Computed values

r²SCAN+D3(BJ) run on AgCaTeI (space group R-3m, no. 166) finished: V/N = 32 Å^3/atom
DFT (PBEsol) run on Ca₄O₃ (space group P-43m, no. 215) finished: V/N = 21 Å^3/atom
DFT (PBEsol) run on ordered AlP₀.₂₅Sb₀.₇₅ (space group P3m1, no. 156) finished: V/N = 27 Å^3/atom
MACE-MPA-0 (machine-learned potential) run on wurtzite CdSe (space group P6₃mc, no. 186), -2.25% uniaxial deformation along [11-20] finished: V/N = 30 Å^3/atom; vs measured: unstrained CdSe (P63mc): volume 28.05 Å³/atom (diffraction)
vdW-DF3-opt2 run on RuNiSrSiGe (space group C222₁, no. 20) finished: V/N = 18 Å^3/atom
DFT (PBEsol) run on AuPtCa₂P₂ (space group P-6m2, no. 187), (001) plane strained biaxially by +1.5% finished: V/N = 20 Å^3/atom
HSE06 hybrid DFT run on ordered Cd₀.₂₅Hg₀.₇₅S (space group R3m, no. 160), 0.5 GPa finished: V/N = 26 Å^3/atom
PET-OMat-S (machine-learned potential) run on HgNa₂S₂ (space group I4/mmm, no. 139) finished: V/N = 27 Å^3/atom
WC run on ZnPtSr (space group P-6m2, no. 187) finished: V/N = 23 Å^3/atom
HSE06 hybrid DFT run on CrHf₄ (space group I4/m, no. 87), 6 GPa finished: V/N = 20 Å^3/atom
HSE06 hybrid DFT run on Pb3SnSe4 (space group R-3m), -3% biaxial strain in the (0001) plane finished: V/N = 28 Å^3/atom
r²SCAN+rVV10 run on CuPd₃ (space group P6₃/mmc, no. 194) finished: V/N = 14 Å^3/atom